First-principles data

Formula; Symmetry; System; Method; Remark; Result; measured
Zr2VAl3; R-3m; +2.4% uniaxial strain along [0001]; PET-OMat-S (machine-learned potential); -; lowest optical phonon at the zone centre (negative if imaginary) 113.5 cm⁻¹; -
Ba2Y2LiAg3; I4mm; -1.5% uniaxial strain along [001]; r²SCAN; -; "lattice constant a 5.442 Å; lattice constant c 15.55 Å; density 5.646 g/cm³; mean distance to the nearest neighbour 3.170 Å; shortest distance from Ag to its first shell of neighbours 3.037 Å; longest distance from Ag to its first shell of neighbours 3.851 Å"; -
hexagonal zinc telluride; P6_3mc, hexagonal; +3.6% shear deformation between [11-20] and [0001]; PBEsol; -; "energy relative to the unstrained cell 2.200 meV/atom; shear stress 0.694 GPa"; -
CrB-type yttrium monosilicide; -; +3% biaxial strain parallel to (100); HSE06; -; calculated band gap 0.0 eV; unstrained YSi (Cmcm): band gap = 0 eV (metallic, no gap)
Ba2V3O9; P2_1, monoclinic; ε_[001] = +2.25%, uniaxial; r²SCAN; -; "lattice constant a 8.411 Å; lattice constant b 5.826 Å; lattice constant c 9.563 Å; density 4.483 g/cm³; mean distance to the nearest neighbour 1.838 Å; shortest distance from V to its first shell of neighbours 1.652 Å"; Ba2V3O9 (P21): a = 8.117, b = 5.97, c = 9.29 Å (single crystal, single-crystal diffraction, on the paper's own axes)
HfPt2Au; I4/mmm, tetragonal; -; vdW-DF2; -; volume 19 Å³ per atom; -
AlB4N5; I-4, tetragonal; +1.5% biaxial strain parallel to (001); DSH; -; calculated band gap 5.9 eV; -
Al4NP2As; Pmm2, orthorhombic; uniaxial strain ∥ [001]: +1%, transverse dimensions constant; PBEsol; doubtful; "mean electronic relative permittivity 9.257; long-wavelength refractive index (mean over directions) 3.042"; -
LuCuGe; P6_3/mmc, hexagonal; -; r²SCAN; -; volume 18 Å³ per atom; -
Co8Al3C; P422, tetragonal; in the unit cell of W8Al3C; PBEsol; without LO-TO splitting; highest zone-center phonon 544 cm⁻¹; -
BaCaN4; C2; -; r²SCAN; -; volume 16 Å³ per atom; -
MgCd3SeTe3; R3m, rhombohedral; +1.2% shear deformation between [11-20] and [0001]; PBE0; -; calculated band gap 2.3 eV; -